Simulation summary

Formula & Space group & Case & Theory & Remark & Calculated E$_{g}$ (direct) [eV] & expt. \\
\hline
russellite bismuth tungstate & - & using the r²SCAN-relaxed structure & G0W0 from HSE06 & - & 3.91 & - \\
Ba$_{3}$Ho$_{2}$P$_{4}$S$_{16}$ & Pbcn, #60 & using the r²SCAN-relaxed structure & DFT-HSE06 & 4f levels left out & 3.42 & - \\
Nd$_{2}$Te$_{3}$ (neodymium(III) telluride) & Pnma, #62 & - & PBE0 & 4f levels left out & 1.00 & Nd2Te3 (Th3P4 type, I-43d): band gap = 0.6 eV \\
MgO & Fm-3m & on the r2SCAN structure & evGW0 & - & 8.43 & band gap = 7.8 eV \\